Calculated properties

Within revPBE+D3, B2 RuGa (Pm-3m) is found to have a Ru spin moment of 0.00 Bohr magnetons.
Within PBE0, chalcopyrite AgFeSe₂ is found to have a Fe spin moment of 3.74 Bohr magnetons.
In experiments on TlAgTe2 (I-4m2), the formation enthalpy is -71.51 kJ/mol (298 K, EMF). TlAgTe₂ (I-4m2) was studied in PBE+D3, where its ΔEf equals -0.01 eV per atom.
α-quartz-type GaAsO₄ was studied in LAK, Reuss's bound, as under hydrostatic pressure, where its bulk modulus K equals 37 GPa.
Measurements on CsYHgSe3 (Cmcm) find a band gap of 2.54 eV (orthorhombic, single crystal, (001) face, measured on (001) crystal face). CsYHgSe₃ (Cmcm) (on the r2SCAN+rVV10 structure) was studied in B3LYP, where its computed direct band gap equals 2.67 eV.
Experiment gives MoSe2 (P63/mmc) a smallest direct gap of 1.54 eV (spectroscopic ellipsometry). Within G₀W₀@HSE06, 2H-MoSe₂ (P6₃/mmc) (on the r2SCAN+rVV10 structure) is found to have a computed direct band gap of 1.86 eV.
Experimentally, Cs2TeBr6 (Fm-3m) has a = 10.916 Å (single crystal, 293 K, single-crystal X-ray diffraction). Within DFT-PBEsol, vacancy-ordered double perovskite Cs₂TeBr₆ is found to have a lattice parameter a of 10.871 Å.
stibnite Sb₂S₃ (Pnma) was studied in r2SCAN+D4, where its orientation-averaged shear modulus G equals 16.0 GPa, its effective isotropic Young modulus Y equals 40.0 GPa, its Poisson's ratio (polycrystalline average) equals 0.250, its C11 equals 30.2 GPa, its C12 equals 15.3 GPa and its C13 equals 11.7 GPa.
When SrAl2O4 (P21) is measured, the formation enthalpy is -2325 kJ/mol, or -3.442 eV/atom (298 K, Barin's thermochemical tables). Within rev-vdW-DF2, SrAl₂O₄ (P2₁) is found to have a ΔEf of -3.23 eV per atom.
cubic CsCaCl₃ was studied in BLYP, where its ΔEf equals -2.40 eV per atom.
SrSn₂Se₄ (Fdd2) was studied in rVV10, where its ΔEf equals -0.83 eV per atom.
In experiments on CrO2 (P42/mnm), the formation enthalpy is -582 kJ/mol (298 K). Within DFT-PBEsol, rutile CrO₂ is found to have a ΔEf of -1.97 eV per atom.
In experiments on InTaO4 (P2/c), a = 4.826, b = 5.775, c = 5.155 Å (wolframite, powder XRD, on the paper's own axes). wolframite InTaO₄ was studied in vdW-DF3-opt2, where its lattice parameter a equals 4.851 Å, its unit-cell parameter b equals 5.827 Å, its unit-cell edge length c equals 5.186 Å and its crystallographic angle β equals 91.26 deg.
layered perovskite Sr₂RuO₄ (I4/mmm) was studied in vdW-DF2, where its ΔEf equals -2.45 eV per atom.
In the lab, Cd12Ge17B8O58 (phase not stated) shows a band gap of 4.27 eV (powder). Within G₀W₀@HSE06, Cd₁₂Ge₁₇B₈O₅₈ (P-4) (on the r2SCAN structure) is found to have a computed E_gap of 5.00 eV.
In experiments on ZnAs2 (P21/c), the formation enthalpy is -10 kcal/mol (298 K). monoclinic ZnAs₂ was studied in OFR2, where its ΔEf equals -0.18 eV per atom.